DFT results

[LAK] minium (lead tetroxide): volume = 20 Å³ per atom [lab value: volume = 18.20 Å³/atom (293 K, diffraction)]
[HSEsol] scheelite strontium tungsten oxide (I4_1/a): volume = 14 Å³ per atom